{"compound": "M'-O4TaY", "space_group": "P2/c, #13", "system": "under biaxial strain of -2% in the (100) plane", "experiment": "unstrained O4TaY (C2/c): optical gap = 5.0 eV (single crystal, absorption edge from Tauc plots of polarized transmittance)", "method": "HSE", "theoretical direct gap E_g,dir [eV]": 6.111}
{"compound": "rhombohedral Bi2NaO6Sc", "space_group": "R3, #146", "system": "(0001) plane strained biaxially by +3%, remaining dimensions unchanged", "method": "r²SCAN", "remark": "without LO-TO splitting", "maximum zone-center phonon frequency (no LO-TO splitting) [cm-1]": 525}
{"compound": "tetragonal O4SiSr2", "space_group": "I4/mmm, #139", "method": "WC", "remark": "without LO-TO splitting", "maximum zone-center phonon frequency (no LO-TO splitting) [cm-1]": 611}
{"compound": "monoclinic Cd2Se3TeZn2", "space_group": "Pm, #6", "method": "HSE", "theoretical band-gap energy [eV]": 1.70}